Computed values

compound	symmetry	case	functional	remark	result	experiment
K$_2$Sc$_9$Te$_{10}$	P$\bar{3}$m1, #164	-	r2SCAN+rVV10	the magnetic order is undecided	largest atomic moment 0.54 μB; magnetisation 0.03 T; size of the spin polarisation at Fermi level 12 %; lead of parallel spins over the best other order 0.0 meV per magnetic atom	-
Li2Mg3HfW2O12	R3	-	r2SCAN+U	-	formation energy -2.8 eV per atom	-
Na$_4$B$_2$O$_5$	C2/c, #15	-	HSE06	-	volume 13 Å³ per atom	volume 11.42 Å³/atom (diffraction)
Bi2Pt2O7	Fd-3m	-	r2SCAN+rVV10	-	shear modulus 82 GPa; Young's modulus 217 GPa	-
LaHfN$_2$	R$\bar{3}$m, #166	-	r²SCAN	-	volume 14 Å³ per atom	-
CsGaTe$_2$	C2/c, #15	-	r²SCAN	-	calculated least direct gap 1.95 eV	-
NiTa$_3$S$_6$	P6$_3$22, #182	-	r²SCAN	-	volume 17 Å³ per atom	-
ordered ZrNiGe$_{0.75}$Si$_{0.25}$(111) surface	P$\bar{4}$3m, #215	non-spin-polarized	r2SCAN+rVV10	-	surface energy 2.3 J/m²	-
LiVO$_2$	Cm, #8	-	r2SCAN+rVV10	-	density 4.47 g/cm³; energy above competing phases 72 meV/atom; cohesive energy 5.61 eV/atom	LiVO2 (R-3m): density 4.4 g/cm³
Ho$_6$MgBi$_2$	P$\bar{6}$2m, #189	-	r²SCAN	4f levels left out	calculated band gap 0.0 eV	-
Hf$_5$Ru$_8$In$_5$	Cmmm, #65	-	r²SCAN	-	bulk modulus 157 GPa	-
CaHf7S12	C2/m	-	r²SCAN	-	volume 21 Å³ per atom	-